ZrSnS4 in Imma | PET-MAD-S 1.6 (machine-learned potential) | average volume per atom: 24.0 Å^3/atom
α-SnO in P4/nmm, 2D sheet, 3-layer slab | LDA | cleaving energy: 0.61 J/m²
HfIn2N3 in Immm | PBEsol | crystal density: 9.606 g/cc | average nearest-neighbor distance: 2.269 angstrom | unit-cell edge length a: 3.301 angstrom | b: 4.608 angstrom | c lattice constant: 10.23 angstrom | average nearest-neighbor distance around Hf (CN = 6): 2.253 angstrom
VGe2 in P6_222 | PBEsol | DOS near EF (about ±0.2 eV): 0.641 states/eV per atom
MoAlSi (0001) in P3_212, slab thickness = 6.6 Å | PBEsol | DOS near EF (about ±0.2 eV): 0.811 states/eV per atom
hcp Ru in P63/mmc, (0001) surface, 4.3 Å film | LDA+SOC | DOS near EF (about ±0.2 eV): 1.390 states/eV per atom
Cu2GeSe3 (0 1 0) in Cc, slab thickness = 11.9 Å | PET-MAD-S 1.6 (machine-learned potential) | specific surface energy: 0.40 J/m²
SnSi3 in R3m, (11-20) surface, 6.1 Å film, hydrogen-capped | PBE | EA: 3.39 eV
IrNiGe2 in Pmn2_1 | PBE | ΔEf: -0.34 eV/atom
Cd4HgTe5 (1 0 0) in I-4, slab thickness = 5.1 Å | PBE0@PBE | calculated energy band gap: 3.06 eV; vs experiment: bulk Cd4HgTe5 (alloy, F-43m): band gap 1.05 eV (300 K, optical transmission)
ZrTi2N3 (0 1 0) in Immm, slab thickness = 8.8 Å | PBE | electron work function: 2.60 eV
InGaAs2 (11-20) in P3m1, slab thickness = 4.2 Å | r²SCAN+D3(BJ) | calculated lowest direct band-gap energy E_dir: 2.034 eV; vs experiment: bulk Ga0.5In0.5As (alloy, F-43m): band gap 0.75 eV
Co3InSnS2 in R-3m, neutral S-on-In antisite, 28-atom cell | PBEsol | mean radial shift ⟨Δr⟩ of the defect's first neighbours (negative if inward): -0.327 angstrom | max. displacement of host atoms: 0.363 angstrom
Ga2TeSe in R3m, 2D sheet, 1-layer slab | LDA (remark: doubtful: it includes the strain energy of another functional's geometry) | ΔEf: -0.37 eV/atom
In2GaAlSb3As in Amm2 | PBEsol | ΔEf: -0.12 eV/atom
W2Se3Te in C2/m, 2D sheet, 2-layer slab | r²SCAN+D3(BJ) | me*: 0.65 m0
orthorhombic PbF2 (0 1 0), slab thickness = 9.6 Å | LDA | valence band maximum below the vacuum level: 6.38 eV
WVS4 in P-6m2, neutral Cu_i center, 24-atom cell, μi = μi(pure element) | LDA (remark: doubtful: it includes the strain energy of another functional's geometry) | ΔEf: -0.41 eV
GeSi3 (11-20) in P3m1, H-passivated thin film, t = 3.9 Å | HSE06@PBE | calculated lowest direct band-gap energy E_dir: 4.017 eV
cubic GaAs, Fe_Ga center, 1 out of 16 | SCAN (remark: doubtful: it includes the strain energy of another functional's geometry) | energy of substitution: 1.50 eV
GaAlNP in R3m, Mg_Ga center, x_Mg = 14.3% | HSE06 | calculated gap between the highest occupied and lowest unoccupied levels: 0.000 eV
HfTiO4 in I41md | PBEsol | average volume per atom: 11.5 Å^3/atom
ZnO (1 1 0) in F-43m, slab thickness = 11.5 Å | PBE | average nearest-neighbor distance: 1.961 angstrom | geometric slab thickness excluding atomic radii: 9.832 angstrom | smallest interatomic separation: 1.878 angstrom
InGaSc2O6 in Cm | PBE (remark: doubtful: it includes the strain energy of another functional's geometry) | ΔEf: -2.51 eV/atom
Mg2CdZn2CuO6 in Cm | MACE-MPA-0 (machine-learned potential) | polycrystalline shear wave velocity: 2.573 km/s | θD from elastic constants: 368.0 K
SnGe3 (11-20) in P3m1, H-passivated thin film, t = 6.2 Å | LDA | valence band maximum below the vacuum level: 4.96 eV
Mg2Zn2SiGeO8 in Imm2 | LDA | me*: 0.30 m0
cubic KBH4 (1 1 0) in F-43m, slab thickness = 7.1 Å | r2SCAN | EA: 0.81 eV
LiCoO2 in P4/mmm | PBE+U | DOS near EF (about ±0.2 eV): 0.229 states/eV per atom | average band velocity magnitude at EF: 3.583 10⁵ m/s | spin polarisation in the vicinity of the Fermi level: -24.29 % | largest local magnetic moment (spin contribution): 2.972 μB
Nb2VSn in Ama2 | LDA | DOS near EF (about ±0.2 eV): 1.422 states/eV per atom
anatase-type SnO2 (0 0 1), slab thickness = 15.6 Å | SevenNet-0 (machine-learned potential) | specific surface energy: 1.29 J/m²
BiSb3Se2Te4 in Cm | PBE+D3(BJ) | average volume per atom: 30.3 Å^3/atom